Calculated properties

1. BaMgAsH [P4/nmm]: DFT-LDA (remark: without LO-TO splitting) highest phonon wavenumber at q = 0 (without LO–TO splitting) 837 cm⁻¹
2. orthorhombic CdP$_{2}$, (001) biaxial strain, ε = +1.2%: optB86b-vdW theoretical band gap 1.39 eV; vs experiment: unstrained CdP2 (P43212): band gap = 2.02 eV (single crystal, 293 K)
3. anatase TiO$_{2}$, +0.75% uniaxial deformation along [100]: GFN1-xTB (tight binding) atomic volume 10.2 Å3/atom; vs experiment: unstrained TiO2 (I41/amd): volume = 11.17 Å³/atom (diffraction)
4. Si [C2/m], +2% uniaxial strain along [100], other dimensions held: mBJ theoretical minimum vertical band gap 1.231 eV; vs experiment: unstrained Si (Fd-3m): smallest direct gap = 3.4 eV (300 K)
5. α-MoO$_{3}$: SOGGA11 (remark: doubtful) atomic volume 13.7 Å3/atom; vs experiment: volume = 12.69 Å³/atom (diffraction)
6. trigonal titanium platinum lead silicide Ti$_{3}$Pt$_{3}$Pb$_{2}$Si [P3m1, #156]: DFT-LDA (remark: doubtful: it includes the strain energy of another functional's geometry) ΔE$_{f}$ -0.62 eV/atom
7. WMo2 [P-1], +3% biaxial strain in the (010) plane: HSE06 hybrid DFT theoretical band gap 0.00 eV
8. AuIrSe2 [R-3m], on the lattice of AuIrS2: HSE06 hybrid DFT theoretical band gap 1.67 eV
9. tetragonal HfO$_{2}$: HSE06 hybrid DFT theoretical band gap 6.36 eV; vs experiment: HfO2 (phase not stated): band gap = 5.9 eV
10. rutile SnO$_{2}$ [P4$_{2}$/mnm, #136]: PBEsol+D3(BJ) (remark: doubtful: it includes the strain energy of another functional's geometry) ΔE$_{f}$ -1.85 eV/atom; vs experiment: formation enthalpy = -590 kJ/mol
11. monoclinic Cd$_{3}$SbBr$_{3}$ [Pm, #6]: PBEsol+D3(BJ) hole effective mass (harmonic mean over directions) 0.183 mₑ
12. L12 Ni$_{3}$Al, (110) in-plane biaxial strain of +3.6%, no out-of-plane cell relaxation: r2SCAN+rVV10 N(E) within ~0.2 eV of E$_{F}$ 0.621 states/eV per atom, avg. Fermi velocity v$_{F}$ 2.924 10⁵ m/s, spin polarization near E$_{F}$ -63.17 %, maximum local spin moment 0.351 μ_B; vs experiment: unstrained Ni3Al (cubic Cu3Au type (L1_2), Pm-3m): ordered moment = 0.075 μB (for Ni, magnetisation)
13. tetragonal barium gold oxide BaAu$_{2}$O$_{4}$ [I4$_{1}$/a, #88], +2.4% uniaxial deformation along [001]: WC strain energy per atom 4.250 meV per atom, uniaxial stress σ (positive in tension) 3.821 GPa
14. Co4Ni6CuAg [I4/mmm]: DFT (PBEsol) mixing enthalpy with respect to P4/mmm Co$_{2}$Ni$_{3}$Cu and P4/mmm Co$_{2}$Ni$_{3}$Ag 1.216 meV per atom, isotropic Poisson ratio (VRH) 0.300, speed of sound (longitudinal, polycrystalline) 5.973 km s⁻¹, polycrystalline transverse sound velocity 3.195 km s⁻¹, elastic Debye temperature θ$_{D}$ 477.9 K
15. Co3TlAl2 [P4/mmm]: HSE06 hybrid DFT bulk modulus B 168 GPa
16. monoclinic GaB$_{2}$AlN$_{3}$As [Pm, #6]: HSE06 hybrid DFT hole effective mass (harmonic mean over directions) 0.379 mₑ, largest normal-mode wavenumber at the simulation cell's Brillouin-zone center 961.0 cm⁻¹
17. monoclinic Nb$_{2}$Ti$_{2}$CN$_{3}$ [P2/m, #10]: DFT (PBEsol) ρ(300 K) 27.7 micro-ohm cm
18. orthorhombic calcium aluminum selenide CaAl$_{2}$Se$_{4}$ [Cccm, #66]: MN15-L theoretical band gap 3.14 eV
19. monoclinic Cu$_{2}$HgIn$_{2}$SeS$_{4}$ [Cm, #8]: PET-OMAD-S (machine-learned potential) bulk modulus B 66 GPa
20. monoclinic Rb$_{2}$TeBr$_{4}$I$_{2}$ [C2/m, #12]: r2SCAN meta-GGA lowest zone-centre optic mode frequency (negative when imaginary) 23.08 cm⁻¹, average ε$_{∞}$ 4.054, long-wavelength index of refraction (isotropic average) 2.014
21. A15 Nb$_{3}$Sb, under 2 GPa: r2SCAN meta-GGA (remark: without LO-TO splitting) highest phonon wavenumber at q = 0 (without LO–TO splitting) 248 cm⁻¹; vs experiment: Nb3Sb (Pm-3n) at ambient pressure: highest zone-centre phonon = 257 cm⁻¹ (single crystal, 283 K, Raman scattering)
22. trigonal indium selenide In$_{2}$Se [P$\bar{3}$m1, #164]: vdW-DF3-opt1 lowest zone-centre optic mode frequency (negative when imaginary) 83.52 cm⁻¹
23. tetragonal strontium zinc aluminum silicide SrZn$_{2}$AlSi [I4mm, #107]: PET-OMat-S (machine-learned potential) C44 46.53 GPa, isotropic Poisson ratio (VRH) 0.201, speed of sound (longitudinal, polycrystalline) 4.910 km s⁻¹, polycrystalline transverse sound velocity 3.005 km s⁻¹, elastic Debye temperature θ$_{D}$ 362.1 K
24. In2LuAlS6 [R3]: optB88-vdW hole effective mass (harmonic mean over directions) 0.974 mₑ
25. trigonal ZnGeSe$_{2}$ [P3m1, #156]: r2SCAN+rVV10 hole effective mass (harmonic mean over directions) 0.572 mₑ
26. β-ZrSi [Cmcm, #63]: DFT-LDA (remark: doubtful) avg. Fermi velocity v$_{F}$ 5.011 10⁵ m/s
27. rhombohedral lead cadmium selenide PbCdSe$_{2}$ [R$\bar{3}$m, #166], +1% uniaxial deformation along [0001]: r2SCAN meta-GGA atomic volume 26.2 Å3/atom
28. Hf4PtPd [P4/mmm], -2.4% uniaxial strain along [001]: HSE06 hybrid DFT N(E) within ~0.2 eV of E$_{F}$ 0.438 states/eV per atom, strain energy per atom 2.972 meV per atom, uniaxial stress σ (positive in tension) -2.004 GPa
29. cubic zirconium palladium nickel germanide ZrPdNiGe [F$\bar{4}$3m, #216]: HSE06 hybrid DFT ΔE$_{f}$ -0.66 eV/atom
30. orthorhombic ordered Hg$_{0.5}$Zn$_{0.5}$S [Pmn2$_{1}$, #31]: DFT (PBEsol) shear modulus (VRH average) 23.54 GPa, isotropic Young's modulus in the Voigt–Reuss–Hill (VRH) scheme 63.29 GPa, isotropic Poisson ratio (VRH) 0.344, speed of sound (longitudinal, polycrystalline) 3.989 km s⁻¹, polycrystalline transverse sound velocity 1.944 km s⁻¹
31. trigonal indium gallium nitride In$_{2}$GaN$_{3}$ [P$\bar{3}$m1, #164], -1.5% uniaxial deformation along [0001]: PET-OMat-S+D3(BJ) (machine-learned potential) direction-averaged lattice contribution to the thermal conductivity at room temperature 4.763 W/m-K, phonon thermal conductivity perpendicular to the c-axis at room temperature 4.461 W/m-K, lattice contribution to the c-axis thermal conductivity at room temperature 5.367 W/m-K, isotropic average of the lattice thermal conductivity tensor at room temperature in the absence of isotopic disorder 4.769 W/m-K
32. KTlGeCl6 [F-43m], on the lattice of CsKGeCl6: HSE06 hybrid DFT theoretical minimum vertical band gap 3.606 eV